DFT results

Cu2CdHfSe4 (space group P1, No. 1) by r2SCAN meta-GGA -> calculated density 6.201 g/cm³, average distance from each atom to its closest neighbor 2.439 Å, lattice parameter a 7.073 Å, lattice parameter b 7.137 Å, lattice constant c 8.194 Å
Pt2CoAl4 (space group P4/mmm, No. 123) by MACE-MPA-0 (machine-learned potential) -> E_f -0.84 eV atom⁻¹
NiCuAl (space group Imma, No. 74) by HSE12s -> electronic density of states near the Fermi level (within about 0.2 eV) 0.344 states/eV per atom
MnTiVSe4 (space group Cm, No. 8), parallel spin alignment by GGA-PBEsol -> average volume per atom 17.9 Å3/atom
TaHfW2 (space group Fm-3m) by HSE06 hybrid DFT -> average volume per atom 17.3 Å3/atom
thortveitite-type Mg2As2O7 by HSE06+BSE -> electron–hole binding energy of the lowest direct excitonic state 0.763 eV, E_X (lowest bright state) 4.631 eV, photon energy at which the absorption coefficient reaches 10 μm⁻¹ 4.504 eV, reflectance R at λ = 589 nm 8.653 %, refractive index at a wavelength of 589 nm 1.833
MnCu5P (space group P4/mmm, No. 123) by MACE-MPA-0 (machine-learned potential) -> Hill-averaged shear modulus G_H 43.89 GPa, isotropic Young's modulus in the Voigt–Reuss–Hill (VRH) scheme 117.8 GPa, elastic tensor component C11 164.3 GPa, elastic tensor component C12 95.26 GPa, elastic tensor component C13 108.5 GPa, elastic tensor component C33 161.8 GPa
ordered Si0.375Ge0.625O2 (space group P1, No. 1) by PBEsol+D3 -> calculated lowest direct band-gap energy E_dir 3.919 eV
HfSe3 (space group Cmcm), +0.5% biaxial strain in the (010) plane by r2SCAN+D3(BJ) -> calculated energy band gap 0.40 eV; vs experimental value: unstrained HfSe3 (P21/m): band gap 1.02 eV
Nb8Ru3Cu5 (space group P4mm, No. 99) by r2SCAN meta-GGA -> elastic tensor component C33 254.3 GPa, elastic tensor component C44 82.29 GPa, Poisson's ratio (Hill) 0.372, isotropic aggregate V_P 5.455 km s⁻¹, polycrystalline transverse sound velocity 2.462 km s⁻¹, Debye temperature derived from elastic moduli 332.3 K
CSe2 (space group P4_2/mnm, No. 136) by vdW-DF-cx -> directionally averaged hole effective mass (harmonic mean) 1.585 m_0
Ba2CaAu (space group Pmmn), -1.6% biaxial strain in the (100) plane by r2SCAN meta-GGA -> average volume per atom 44.0 Å3/atom
Hg6Zn4Se2TeS7 (space group Pm, No. 6) by r2SCAN meta-GGA -> average volume per atom 24.9 Å3/atom
Pb2Se3 (space group C2/c, No. 15) by GGA-PBEsol -> calculated lowest direct band-gap energy E_dir 0.414 eV
Cu3AgCd2Si2Se4Te4 (space group C2, No. 5) by r2SCAN meta-GGA -> calculated density 5.622 g/cm³, average distance from each atom to its closest neighbor 2.467 Å, lattice parameter a 8.556 Å, lattice parameter b 11.47 Å, lattice constant c 8.458 Å, β (conventional cell) 90.54 deg
CuZn2AlTe4 (space group Ama2, No. 40) by HSE06 hybrid DFT -> average volume per atom 28.3 Å3/atom